First-principles data

| compound | space group | system | theory | result | lab value |
|---|---|---|---|---|---|
| Na2AgI3 | P-3m1 | +0.8% biaxial strain in the (0001) plane | PBEsol | lattice constant a 4.458 Å; lattice constant c 10.75 Å; density 4.798 g/cm³; mean distance to the nearest neighbour 3.107 Å; shortest distance from I to its first shell of neighbours 3.031 Å; longest distance from I to its first shell of neighbours 3.201 Å | - |
| monoclinic copper(II) bromide (CuBr2) | #12 | - | r²SCAN+D3(BJ) | lattice constant a 7.177 Å; lattice constant b 3.459 Å; lattice constant c 6.813 Å; density 5.027 g/cm³; mean distance to the nearest neighbour 2.408 Å; β of the conventional cell 119.3 ° | a = 7.2, b = 3.5, c = 7 Å (monoclinic layered, quasi-1D chains, 298 K, powder XRD, on the paper's own axes), density 4.8 g/cm³ |
| tetragonal PTO | #99 | under uniaxial strain of -1.6% in the [001] direction | PBE | lattice constant a 3.853 Å; lattice constant c 4.684 Å; density 7.235 g/cm³; mean distance to the nearest neighbour 1.994 Å; shortest distance from Ti to its first shell of neighbours 1.748 Å; longest distance from Ti to its first shell of neighbours 1.748 Å | unstrained PbTiO3 (P4mm): density 7.9 g/cm³ (single crystal); unstrained PbTiO3 (tetragonal perovskite, P4mm): a = 3.902, c = 4.156 Å (single crystal, 298 K, neutron diffraction) |
| dyscrasite (Ag3Sb) | #25 | (100) in-plane biaxial strain of +2% | r²SCAN | lattice constant a 3.121 Å; lattice constant b 4.806 Å; lattice constant c 5.345 Å; density 9.225 g/cm³; mean distance to the nearest neighbour 2.947 Å; shortest distance from Ag to its first shell of neighbours 2.926 Å | Ag3Sb (Pmm2): a = 2.979, b = 4.813, c = 5.215 Å (diffraction, on the paper's own axes); unstrained Ag3Sb (dyscrasite, Pmm2): density 9.76 g/cm³ (calculated from X-ray cell) |
| tetragonal tantalum arsenide (TaAs) | #109 | - | PBEsol | lattice constant a 3.432 Å; lattice constant c 11.60 Å; density 12.44 g/cm³; mean distance to the nearest neighbour 2.597 Å; shortest distance from Ta to another atom 2.597 Å | a = 3.431, c = 11.625 Å |
| monoclinic ordered TiGe0.25Si1.75 | #5 | - | PBEsol | lattice constant a 4.789 Å; lattice constant b 8.227 Å; lattice constant c 8.535 Å; density 4.550 g/cm³; mean distance to the nearest neighbour 2.525 Å; β of the conventional cell 90.01 ° | - |
| monoclinic ZrTa2W3C6 | #8 | under uniaxial strain of -0.8% in the [010] direction | PBE | lattice constant a 16.44 Å; lattice constant b 3.121 Å; lattice constant c 5.489 Å; density 13.43 g/cm³; mean distance to the nearest neighbour 2.169 Å; shortest distance from C to its first shell of neighbours 2.097 Å | - |
| tetragonal Ca2YFe3O8 | #123 | - | PBE+U | lattice constant a 3.843 Å; lattice constant c 11.84 Å | - |
| ZrO2 | P42/nmc | - | PBE | lattice constant a 3.623 Å; lattice constant c 5.280 Å; density 5.905 g/cm³; mean distance to the nearest neighbour 2.080 Å; shortest distance from Zr to its first shell of neighbours 2.080 Å; longest distance from Zr to its first shell of neighbours 2.080 Å | a = 5.11 Å (tetragonal, face-centred fluorite-type cell), density 6.1 g/cm³ (tetragonal, theoretical density) |
| trigonal ordered In0.25Ga0.25Al0.5N | #156 | (0001) in-plane biaxial strain of -2% | PBE | lattice constant a 3.185 Å; lattice constant c 10.77 Å; density 5.166 g/cm³; mean distance to the nearest neighbour 1.931 Å; shortest distance from Al to its first shell of neighbours 1.873 Å; longest distance from Al to its first shell of neighbours 1.932 Å | - |
| trigonal Ag2Cu7Sn3 | #156 | - | PBEsol | lattice constant a 4.378 Å; lattice constant c 10.81 Å; density 9.408 g/cm³; mean distance to the nearest neighbour 2.610 Å | - |
| monoclinic Li4Co3Sn5O16 | #8 | - | PBE+U | lattice constant a 10.64 Å; lattice constant b 6.156 Å; lattice constant c 9.851 Å; β of the conventional cell 90.40 ° | - |
| orthorhombic NiVAs2 | #31 | under uniaxial strain of -1.6% in the [100] direction | PBEsol | lattice constant a 3.314 Å; lattice constant b 5.566 Å; lattice constant c 6.178 Å; density 7.563 g/cm³; mean distance to the nearest neighbour 2.392 Å; shortest distance from Ni to its first shell of neighbours 2.393 Å | - |
| monoclinic ordered AlTe0.25Se0.375S0.375 | #8 | (100) in-plane biaxial strain of -2.25% | r²SCAN+D3(BJ) | lattice constant a 16.87 Å; lattice constant b 3.678 Å; lattice constant c 12.68 Å; density 3.407 g/cm³; mean distance to the nearest neighbour 2.401 Å; shortest distance from Al to its first shell of neighbours 2.321 Å | - |
| ZrWMo2N4 | P2/m | +1.5% uniaxial strain along [010] | r²SCAN | lattice constant a 4.972 Å; lattice constant b 2.969 Å; lattice constant c 5.760 Å; density 10.22 g/cm³; mean distance to the nearest neighbour 2.186 Å; shortest distance from Mo to its first shell of neighbours 2.198 Å | - |
| KLi2AuO2 | I4mm | - | PBE | lattice constant a 3.916 Å; lattice constant c 11.63 Å; density 5.250 g/cm³; mean distance to the nearest neighbour 2.123 Å | - |
| ε-titanium hydride | - | (001) in-plane biaxial strain of -0.8% | r²SCAN | lattice constant a 3.174 Å; lattice constant c 4.221 Å; density 3.896 g/cm³; mean distance to the nearest neighbour 1.906 Å; shortest distance from Ti to its first shell of neighbours 1.906 Å; longest distance from Ti to its first shell of neighbours 1.906 Å | unstrained TiH2 (I4/mmm): a = 3.193, c = 4.267 Å (diffraction); unstrained TiH2 (tetragonal, I4/mmm): density 3.9 g/cm³ |
| triclinic ordered Hf0.75Zr0.25O2 | #1 | - | PBEsol | lattice constant a 5.091 Å; lattice constant b 5.172 Å; lattice constant c 5.258 Å; density 9.183 g/cm³; mean distance to the nearest neighbour 2.070 Å; shortest distance from Zr to its first shell of neighbours 2.049 Å | - |
| CuPt-ordered GaAs0.5Sb0.5 | - | under uniaxial strain of -3% in the [0001] direction | r²SCAN | lattice constant a 4.204 Å; lattice constant c 19.87 Å; density 5.506 g/cm³; mean distance to the nearest neighbour 2.488 Å; shortest distance from As to its first shell of neighbours 2.420 Å; longest distance from As to its first shell of neighbours 2.526 Å | - |
| orthorhombic GeSi2O6 | #21 | under uniaxial strain of -1% in the [001] direction | r²SCAN | lattice constant a 5.139 Å; lattice constant b 9.071 Å; lattice constant c 5.601 Å; density 2.859 g/cm³; mean distance to the nearest neighbour 1.622 Å; shortest distance from Ge to its first shell of neighbours 1.726 Å | - |
| YNi2B2C | I4/mmm | +1% biaxial strain in the (001) plane | PBE | lattice constant a 3.580 Å; lattice constant c 10.30 Å; density 6.037 g/cm³; mean distance to the nearest neighbour 1.866 Å; shortest distance from Y to its first shell of neighbours 2.531 Å; longest distance from Y to its first shell of neighbours 2.531 Å | unstrained YNi2B2C (body-centered tetragonal, I4/mmm): a = 3.53, c = 10.57 Å (single crystal, x-ray diffraction) |
| tetragonal MgLaLuO4 | #107 | - | r²SCAN | lattice constant a 3.815 Å; lattice constant c 12.07 Å; density 7.602 g/cm³; mean distance to the nearest neighbour 2.054 Å; shortest distance from O to its first shell of neighbours 1.908 Å; longest distance from O to its first shell of neighbours 2.330 Å | - |
| orthorhombic TaSb2VO10 | #38 | - | PBEsol | lattice constant a 6.936 Å; lattice constant b 6.894 Å; lattice constant c 9.314 Å; density 4.739 g/cm³; mean distance to the nearest neighbour 1.840 Å | - |
| rhombohedral KTiSe2 | #160 | (0001) in-plane biaxial strain of -4.5% | PBEsol | lattice constant a 3.566 Å; lattice constant c 23.53 Å; density 4.708 g/cm³; mean distance to the nearest neighbour 2.707 Å; shortest distance from Se to its first shell of neighbours 2.565 Å; longest distance from Se to its first shell of neighbours 2.570 Å | - |
| hexagonal Co6ZrSiGe5 | #187 | - | PBEsol | lattice constant a 4.979 Å; lattice constant c 7.657 Å; density 8.445 g/cm³; mean distance to the nearest neighbour 2.405 Å | - |
| monoclinic LiSbTe2 | #12 | - | PBEsol | lattice constant a 7.385 Å; lattice constant b 4.263 Å; lattice constant c 6.973 Å; density 5.808 g/cm³; mean distance to the nearest neighbour 2.992 Å | - |
| rhombohedral Ga2NP | #160 | - | PBE | lattice constant a 3.561 Å; lattice constant c 17.66 Å; density 4.736 g/cm³; mean distance to the nearest neighbour 2.089 Å | - |
| monoclinic ordered In0.5Ga0.25Al0.25N | #8 | under uniaxial strain of +0.75% in the [100] direction | PBEsol | lattice constant a 11.22 Å; lattice constant b 3.322 Å; lattice constant c 5.740 Å; density 6.034 g/cm³; mean distance to the nearest neighbour 1.967 Å; shortest distance from Al to its first shell of neighbours 1.869 Å | - |
| monoclinic Pt7NiGe2Si6 | #6 | under uniaxial strain of -0.8% in the [100] direction | LDA | lattice constant a 8.036 Å; lattice constant b 3.601 Å; lattice constant c 8.121 Å; density 12.31 g/cm³; mean distance to the nearest neighbour 2.383 Å; shortest distance from Ni to its first shell of neighbours 2.344 Å | - |
| trigonal zirconium disulfide (ZrS2) | #164 | (0001) in-plane biaxial strain of -0.75% | PBE+D3(BJ) | lattice constant a 3.606 Å; lattice constant c 5.733 Å; density 3.995 g/cm³; mean distance to the nearest neighbour 2.551 Å; shortest distance from S to its first shell of neighbours 2.551 Å; longest distance from S to its first shell of neighbours 2.551 Å | unstrained ZrS2 (C6, P-3m1): a = 3.663, c = 5.827 Å; unstrained ZrS2 (hexagonal, P-3m1): density 3.87 g/cm³ |
| monoclinic GeBiSbTe4 | #12 | - | PBEsol | lattice constant a 26.45 Å; lattice constant b 4.258 Å; lattice constant c 7.396 Å; density 7.322 g/cm³; mean distance to the nearest neighbour 2.985 Å; β of the conventional cell 95.51 ° | - |
| rhombohedral Pb2BiTaO6 | #148 | under uniaxial strain of -1% in the [11-20] direction | PBE | lattice constant a 6.160 Å; lattice constant c 14.25 Å; density 9.652 g/cm³; mean distance to the nearest neighbour 2.158 Å; shortest distance from O to its first shell of neighbours 2.011 Å; longest distance from O to its first shell of neighbours 2.019 Å | - |